* Nb4Mo2C3 (P3m1, #156): DFT (r2SCAN) volume per atom 13.5 Å^3/atom
* C8H12N4 (P-1, #2), -1.2% strain applied along the [001] axis: HSE06+D3 volume per atom 9.4 Å^3/atom; vs experimental value: unstrained C8H12N4 (P-1): volume 9.86 Å³/atom (183 K, diffraction)
* HgZn6S7 (R3m, #160): Stillinger-Weber (force field) volume per atom 20.5 Å^3/atom
* As2Te5 (C2/m): rev-vdW-DF2 volume per atom 30.7 Å^3/atom
* Ba2Pd4As3Sb (P-4m2): DFT (PBEsol) volume per atom 21.2 Å^3/atom
* Bi2Se3 (C2/m, #12), external pressure of 2 GPa: HSE06+D3 volume per atom 26.8 Å^3/atom; vs experimental value: Bi2Se3 (R-3m) at ambient pressure: volume 28.38 Å³/atom (diffraction)
* TiCoGeSi (Pmn2_1, #31): DFT (r2SCAN) volume per atom 13.4 Å^3/atom
* C10H6S2 (P-1, #2): r2SCAN+D3(BJ) volume per atom 11.1 Å^3/atom; vs experimental value: volume 11.80 Å³/atom (298 K, diffraction)
* Rb2CuAuI6 (I4/mmm, #139): DFT (r2SCAN) volume per atom 40.1 Å^3/atom
* BaSrNi6 (R-3m, #166), external pressure of 2 GPa: DFT (r2SCAN) volume per atom 18.1 Å^3/atom
* ZnO2 (Pa-3, #205), +3% strain applied along the [110] axis: PET-OMat-S+D3(BJ) (machine-learned potential) volume per atom 10.0 Å^3/atom
* MgZnGa (I4mm, #107): PET-OMat-S (machine-learned potential) (remark: doubtful: it relaxed to a cell whose proportions differ from the given one's by over 8%) volume per atom 18.5 Å^3/atom
* Ga3BN3P (Cm, #8): DFT (PBEsol) volume per atom 11.7 Å^3/atom
* MgCdSe2 (Amm2, #38): PET-OMat-S (machine-learned potential) volume per atom 29.9 Å^3/atom
* SmAuGe (Cmc2_1, #36): DFT (PBEsol) volume per atom 21.9 Å^3/atom
* PbCd2SSe2 (Imm2, #44): DFT (PBEsol) volume per atom 30.2 Å^3/atom
* vacancy-ordered double perovskite Rb2SeBr6 (Fm-3m), +1.2% uniaxial strain along [111]: SevenNet-l3i5 (machine-learned potential) volume per atom 35.9 Å^3/atom
* YTaPb (P4/nmm, #129): PET-MAD-S 1.6 (machine-learned potential) volume per atom 24.4 Å^3/atom
* HgZn4Se2Te3 (R3m, #160): DFT (r2SCAN) volume per atom 27.5 Å^3/atom
* ScIrPdB2 (I-4m2, #119): DFT (r2SCAN) volume per atom 12.2 Å^3/atom
* GeF4 (I-43m, #217), external pressure of 1 GPa: rev-vdW-DF2 (remark: doubtful: two programs disagree under rev-vdW-DF2) volume per atom 14.7 Å^3/atom; vs experimental value: GeF4 (I-43m) at ambient pressure: volume 16.50 Å³/atom (diffraction)
* TiSnPtSe6 (P312, #149): r2SCAN+rVV10 volume per atom 24.3 Å^3/atom
* Zr4SSe6Te (P3m1, #156): HSE06+D3(BJ) volume per atom 23.9 Å^3/atom
* TaWMoS6 (Cm, #8), +1% biaxial strain parallel to (001): rev-vdW-DF2 volume per atom 18.5 Å^3/atom